DFT results

Measurements on TiFe (Pm-3m) find a volume of 13.18 Å³/atom (diffraction).
Task: estimate the vdW-DF2 result for TiFe (Pm-3m).
Answer: volume 14 Å³ per atom

Q: What does rev-vdW-DF2 give for alpha-bismuth iron oxide?
A: The formation energy is -1.4 eV per atom.

Task: estimate the LDA result for BaHo2ZnO5 (barium holmium zinc oxide) (Pnma, #62) (remark: of the electrons alone, at long wavelengths).
Answer: refractive index 2.15 and birefringence 0.0234

Q: What does vdW-DF2 give for Hf2Au (I4/mmm)?
A: The formation energy is -0.4 eV per atom.

Measurements on BeTe (F-43m) find a = 5.627 Å (B3).
Q: What does revPBE+D3 give for BeTe (F-43m)?
A: The lattice constant a is 5.544 Å.

Task: estimate the revPBE+D3 result for gadolinium calcium oxoborate (Ca4GdO(BO3)3) (Cm, #8).
Answer: calculated least direct gap 3.47 eV

When CaMoO4 (I41/a) is measured, the static permittivity is 10.79 (scheelite, tetragonal, ceramic, microwave dielectric measurement).
Q: What does B3LYP give for scheelite-type calcium molybdenum oxide (I41/a, #88)?
A: The static dielectric constant is 11.

Task: estimate the PBE0 result for Ca3Fe2O12Si3 garnet.
Answer: calculated band gap 4.8 eV

Q: What does vdW-DF-cx give for chalcopyrite silver indium disulfide (I-42d, #122)?
A: The formation energy is -0.4 eV per atom.

When Cs5P5Se12 (P-4) is measured, the optical gap is 2.17 eV (approximate, absorption edge).
Q: What does G0W0 and the Bethe-Salpeter equation, for the lowest exciton, which may be dark or indirect give for Cs5P5Se12 (P-4, #81) (geometry optimized at the r²SCAN+rVV10 level) (remark: estimated for the indirect exciton, with the direct one at 2.50 eV)?
A: The calculated optical gap is 2.34 eV.

As measured, Pt2Al3 (P-3m1) has a = 4.208, c = 5.172 Å (Ni2Al3 type).
Task: estimate the r²SCAN+D3 result for intermetallic Pt2Al3 (P-3m1, #164).
Answer: lattice constant a 4.191 Å and lattice constant c 5.167 Å

Task: estimate the r²SCAN0 result for CdGe2Na2Se6 (Cc, #9).
Answer: formation energy -0.8 eV per atom

Experimentally, KN3 (I4/mcm) has an electronic permittivity of 2.3.
Task: estimate the r²SCAN0 result for tetragonal potassium azide.
Answer: electronic permittivity 2.41

Q: What does PBE give for wakefieldite (yttrium vanadate)?
A: The highest phonon at Γ with LO-TO splitting is 927 cm⁻¹.

Experiment gives VCo3 (P63/mmc) a = 5.032, c = 12.27 Å (diffraction).
Q: What does vdW-DF-cx give for VCo3 (P63/mmc)?
A: The lattice constant a is 4.917 Å and the lattice constant c is 11.985 Å.

Task: estimate the G₀W₀@PBE result for rhombohedral caesium germanium chloride (R3m, #160) (geometry optimized at the r²SCAN+rVV10 level).
Answer: calculated least direct gap 3.17 eV

When Ta4AlC3 (P63/mmc) is measured, the highest zone-centre phonon is 685 cm⁻¹ (α, highest Raman-active mode, E1g, Raman spectroscopy).
Q: What does PBEsol give for Ta4AlC3 (tantalum aluminum carbide) (P63/mmc, #194) (remark: without LO-TO splitting)?
A: The highest zone-center phonon is 692 cm⁻¹.

Task: estimate the r²SCANh result for PdH (Fm-3m).
Answer: isotropic shear modulus 39.6 GPa, isotropic Young's modulus 111 GPa, isotropic Poisson's ratio 0.403, elastic constant C11 215 GPa, elastic constant C12 179 GPa and elastic constant C13 179 GPa

Task: estimate the LAK result for monoclinic tungsten(IV) oxide (P21/c, #14) (remark: in its own antiferromagnetic order).
Answer: magnetic moment 0.0 μB per atom

When MgV2O6 (C2/m) is measured, the formation enthalpy is -2200 kJ/mol (298 K, Kubaschewski's thermochemical tables).
Q: What does PBE give for brannerite-type MgV2O6 (C2/m) (remark: it relaxed far from the starting structure)?
A: The formation energy is -2.5 eV per atom.

Measurements on GdRh (phase not stated) find a saturation moment per atom of 3.3 μB (4.2 K).
Task: estimate the LAK result for B2 GdRh.
Answer: magnetic moment 3.5 μB per atom

Task: estimate the revTPSS result for Be3Mn4Si3O12S (P-43n).
Answer: elastic constant C33 157 GPa, elastic constant C44 49.3 GPa and elastic constant C66 49.3 GPa

Q: What does B3LYP give for CaZn2P2 (calcium zinc phosphide) (P-3m1, #164)?
A: The calculated band gap is 2.0 eV.

When EuF2 (Fm-3m) is measured, the zone-centre LO phonon is 347 cm⁻¹ (fluorite, 298 K).
Q: What does revPBE+D3 give for europous fluoride (EuF2) (Fm-3m, #225) (remark: the same as its TO mode, since it is a metal in this method)?
A: The LO phonon at Γ is 162 cm⁻¹.